MACE-MPA-0+D3(BJ) (machine-learned potential) gives KLiCdO₂ (potassium lithium cadmium oxide) (C2/m) a bulk modulus of 49 GPa.

GGA-PBEsol predicts that In₅N₃As₂ (R3̄m) has a bulk modulus of 110 GPa.

MACE-MPA-0 (machine-learned potential) predicts that In₃AlSbAs₃ (Pm) has a bulk modulus of 51 GPa.

GGA-PBEsol gives Pt3Se6S2 (P1) a bulk modulus of 66 GPa.

GGA-PBEsol predicts that B₃NP₂ (Imm2) has a bulk modulus of 208 GPa.

GGA-PBEsol gives Fe5Rh (C2/m) a bulk modulus of 192 GPa.

GGA-PBEsol predicts that MgRh₂Al intermetallic (Fm3̄m) has a bulk modulus of 173 GPa.

GGA-PBEsol gives Cd₃Mg₃S₄Se₂ (P3m1) a bulk modulus of 56 GPa.

In the lab, BaMoO4 (scheelite, I41/a) shows a bulk modulus of 56 GPa (high-pressure synchrotron powder X-ray diffraction). GGA-PBEsol gives BaMoO₄ (barium molybdenum oxide) (I4₁/amd) a bulk modulus of 57 GPa.

r²SCAN gives InAlPAs (P4̄m2) a bulk modulus of 73 GPa.

PET-MAD-S 1.6 (machine-learned potential) predicts that LaMg₆Al₂ intermetallic (P4/mmm) has a bulk modulus of 49 GPa.

r²SCAN gives TiSiO4 (Cmmm) a bulk modulus of 269 GPa.

PET-OMAD-S (machine-learned potential) gives Ru₂IrAg intermetallic (Pmmm) a bulk modulus of 229 GPa.

GGA-PBEsol gives Ca₂Au₂PSb (P3m1) a bulk modulus of 60 GPa.

GGA-PBEsol gives Ca₂PdCuP₂ (calcium palladium copper phosphide) (P6̄m2) a bulk modulus of 85 GPa.

PET-MAD-S 1.6 (machine-learned potential) predicts that Cu₂HgGeTe₃Se (Cm) has a bulk modulus of 52 GPa.